DFT results

According to BEEF-vdW, Ge2 P1 Sc6 Te3 (space group C2/m, no. 12) (remark: doubtful: it includes the strain energy of another functional's geometry) has a ΔEf of -1.1 eV atom⁻¹.

According to r²SCAN, C3 Lu1 N1 Y7 (space group R3m, no. 160) has a ΔEf of -0.7 eV atom⁻¹.

According to DFT-LDA, CaNiAsN (space group P4/nmm) (remark: doubtful: it includes the strain energy of another functional's geometry) has a ΔEf of -0.9 eV atom⁻¹.

At the r²SCAN level, TaVW4 (space group P4/mmm) shows a ΔEf of -0.1 eV atom⁻¹.

At the HSE level, Y2Ag2Mg2Ga intermetallic (space group Cm, no. 8) shows a ΔEf of -0.3 eV atom⁻¹.

At the HSE level, Ti2PtNiAl2 intermetallic (space group P-6m2, no. 187) (remark: doubtful: it includes the strain energy of another functional's geometry) shows a ΔEf of -0.8 eV atom⁻¹.

At the MACE-MPA-0+D3(BJ) (machine-learned potential) level, Cl6 Ge1 Rb1 V1 (space group P312, no. 149) shows a ΔEf of -1.5 eV atom⁻¹.

At the HSE level, hafnium titanium carbide (Hf4Ti4C5) (space group R3m, no. 160) shows a ΔEf of -0.9 eV atom⁻¹.

At the DFT-LDA level, aluminum gallium telluride (AlGa3Te10) (space group Cm, no. 8) (remark: doubtful: it includes the strain energy of another functional's geometry) shows a ΔEf of -0.2 eV atom⁻¹.

According to r²SCAN, cesium lithium antimonide (Cs2LiSb) (space group Cmcm, no. 63) has a ΔEf of -0.6 eV atom⁻¹.

According to SevenNet-l3i5 (machine-learned potential), ZrTi2Fe3 (space group P4/mmm) has a ΔEf of -0.4 eV atom⁻¹.

According to GGA-PBEsol, NiCuF6 (space group R-3) has a ΔEf of -1.5 eV atom⁻¹.

At the GGA-PBEsol level, Ta2Co3Au2 (space group R-3m) shows a ΔEf of -0.1 eV atom⁻¹.

When ReI3 (phase not stated) is measured, the formation enthalpy is -10 kJ/mol (single crystal, 298 K). According to HSE, rhenium iodide (ReI3) (space group P2_1/m, no. 11) (remark: doubtful: it includes the strain energy of another functional's geometry) has a ΔEf of -0.2 eV atom⁻¹.

At the PET-OMat-S (machine-learned potential) level, Ir4Zn5 intermetallic (space group I4/mmm, no. 139) shows a ΔEf of -0.1 eV atom⁻¹.

Experiment gives ZrTiO4 (alloy, Pbcn) a formation enthalpy of -2024 kJ/mol (298 K, oxide-melt solution calorimetry). According to rSCAN, zirconium titanium oxide (ZrTiO4) (space group P-42_1m, no. 113) (remark: doubtful: it includes the strain energy of another functional's geometry) has a ΔEf of -3.5 eV atom⁻¹.